HSE06 predicts that tetragonal strontium disilicide has an electronic DOS in a window of about ±0.2 eV centered on the Fermi energy of 0.252 states/eV per atom.
r2SCAN-L predicts that Nb2BiS6 [C2/m] has an electronic DOS in a window of about ±0.2 eV centered on the Fermi energy of 0.147 states/eV per atom.
M06-SX gives ZnSbAs [P3m1, No. 156] (-4.5% (0001) biaxial strain) an electronic DOS in a window of about ±0.2 eV centered on the Fermi energy of 0.255 states/eV per atom and an average Fermi velocity of 12.36 10⁵ m/s.
r2SCAN predicts that TaHfSe<sub>4</sub> [P-3m1, No. 164] (+1% (0001) biaxial strain) has an electronic DOS in a window of about ±0.2 eV centered on the Fermi energy of 0.399 states/eV per atom.
PBEsol predicts that ZnTi<sub>2</sub>Zr<sub>2</sub> [Cmmm, No. 65] has an electronic DOS in a window of about ±0.2 eV centered on the Fermi energy of 1.158 states/eV per atom, a Hill shear modulus of 35.57 GPa, an E<sub>Hill</sub> of 96.02 GPa, a ν<sub>VRH</sub> of 0.350, a longitudinal sound speed in the polycrystalline material of 4.971 km/s and a transverse elastic wave velocity in the polycrystal of 2.390 km/s.
LDA predicts that MoCs<sub>2</sub>Br<sub>5</sub>I [I4mm, No. 107] has an electronic DOS in a window of about ±0.2 eV centered on the Fermi energy of 0.697 states/eV per atom, a spin polarization near E<sub>F</sub> of 100 % and a maximum local spin moment of 1.611 μ_B.
Experimentally, Fe3S4 (Fd-3m) has an ordered moment of 3 μB (for Fe, 10 K, neutron powder diffraction). r2SCAN+rVV10 predicts that Fe3S4 [R-3m] has an electronic DOS in a window of about ±0.2 eV centered on the Fermi energy of 0.317 states/eV per atom, a spin polarization near E<sub>F</sub> of -48.85 % and a maximum local spin moment of 3.317 μ_B.
HSE03 gives Ga<sub>2</sub>Zn<sub>2</sub>YSr [P-3m1, No. 164] an electronic DOS in a window of about ±0.2 eV centered on the Fermi energy of 0.338 states/eV per atom.
WC predicts that L12 Cu<sub>3</sub>Pd (uniaxial strain ε = -2% along [111]) has an electronic DOS in a window of about ±0.2 eV centered on the Fermi energy of 0.362 states/eV per atom, an average Fermi velocity of 6.973 10⁵ m/s, a strain energy of 3.414 meV/atom and a uniaxial stress σ (positive in tension) of -4.492 GPa.
PBEsol gives Fe2WCSn [P4/mmm] (+1% biaxial strain in the (001) plane) an electronic DOS in a window of about ±0.2 eV centered on the Fermi energy of 0.638 states/eV per atom, a spin polarization near E<sub>F</sub> of -43.90 %, a maximum local spin moment of 1.835 μ_B, a m<sub>L</sub> (most magnetic element) of 0.077 μ_B, a strain energy of 3.599 meV/atom and an avg. in-plane stress (+ = tension) of 4.641 GPa.
TASK predicts that Ru4CuAl5 [P4/mmm] (+1.5% uniaxial strain along [100]) has an electronic DOS in a window of about ±0.2 eV centered on the Fermi energy of 0.540 states/eV per atom.
vdW-DF2 predicts that Co<sub>2</sub>Ag<sub>2</sub>In<sub>3</sub>Sb<sub>3</sub> [P3m1, No. 156] has an electronic DOS in a window of about ±0.2 eV centered on the Fermi energy of 0.694 states/eV per atom.
PBEsol predicts that PdPtFe<sub>6</sub> [Fm-3m, No. 225] has an electronic DOS in a window of about ±0.2 eV centered on the Fermi energy of 1.046 states/eV per atom, a spin polarization near E<sub>F</sub> of -64.11 % and a maximum local spin moment of 2.682 μ_B.
PBEsol gives BiLa<sub>3</sub>Se<sub>2</sub> [P-3m1, No. 164] (at a pressure of 1 GPa) an electronic DOS in a window of about ±0.2 eV centered on the Fermi energy of 0.474 states/eV per atom.
r2SCAN predicts that PtBa<sub>4</sub>SI<sub>2</sub> [P2/m, No. 10] has an electronic DOS in a window of about ±0.2 eV centered on the Fermi energy of 0.655 states/eV per atom.
r2SCAN+rVV10 predicts that FeYB [P4/nmm, No. 129] (+3% (001) biaxial strain) (remark: doubtful: it relaxed to a cell whose proportions differ from the given one's by over 8%) has an electronic DOS in a window of about ±0.2 eV centered on the Fermi energy of 0.637 states/eV per atom, a spin polarization near E<sub>F</sub> of -30.57 %, a maximum local spin moment of 1.729 μ_B, a strain energy of 17.65 meV/atom and an avg. in-plane stress (+ = tension) of 6.185 GPa.